Computed values

gamma′-AlNi3 (Pm-3m, cubic) / LDA / mean density of states in a window of roughly ±0.2 eV centred on EF: 1.145 states/eV per atom / maximum site-projected spin moment: 0.000 Bohr magnetons; vs expt.: ordered moment 0.075 μB (cubic Cu3Au type (L1_2), for Ni, magnetisation)
Ag3 Zn1 (Pm-3m, cubic) / PBEsol / mean density of states in a window of roughly ±0.2 eV centred on EF: 0.269 states/eV per atom / average vF: 12.32 10⁵ m/s
SnSiO4 (P21) / r2SCAN / average electron effective mass: 0.58 m0
ordered Sc0.75In0.25N (C2/c, monoclinic) / PBE (remark: doubtful: it includes the strain energy of another functional's geometry) / energy per atom referenced to the Pmmm atomic arrangement: -8.269 meV/atom